Simulation summary

crystal & space group & case & method & remark & result & experimental value \\
\hline
Ag2CdGeSe3Te & Cm & - & HSE06 & - & formation energy from the elements -0.37 eV/atom & - \\
Al2Se3S2 & Cm & -1% uniaxial strain along [010] & PET-OMAD-S+D3(BJ) (machine-learned potential) & - & mean atomic volume 20.6 A^3/atom & - \\
LiTaO3 & P4/mbm & - & PBEsol & - & total energy with respect to the Cmcm structure -100.0 meV atom⁻¹ & - \\
tetragonal AgIn$_{5}$La & P4/mmm, no. 123 & ε$_{biax}$ = -2.25% in the (001) plane & r2SCAN & - & E(ε) − E(0) 5.212 meV atom⁻¹; average in-plane stress (σ$_{xx}$ + σ$_{yy}$)/2 (tensile > 0) -1.612 GPa & - \\
tetragonal Cd$_{2}$PbSb$_{4}$Si & I$\bar{4}$2m, no. 121 & - & PET-OMat-S (machine-learned potential) & - & formation energy from the elements 0.09 eV/atom & - \\
orthorhombic BaH$_{4}$O$_{4}$P$_{2}$ & Ccce, no. 68 & - & BLYP+D3(BJ) & doubtful: it relaxed to a cell whose proportions differ from the given one's by over 8% & mean atomic volume 12.3 A^3/atom & volume 13.64 Å³/atom (296 K, diffraction) \\
rhombohedral Au$_{6}$GeRb$_{2}$Sn & R3m, no. 160 & - & PBEsol & doubtful: two programs disagree under PBEsol & real refractive index (193 nm) 1.006 & - \\
monoclinic BaGd$_{2}$S$_{3}$ & C2/m, no. 12 & using the BaGd$_{2}$Se$_{3}$ cell parameters & HSE06 & - & calculated E$_{g}$ 0.00 eV & - \\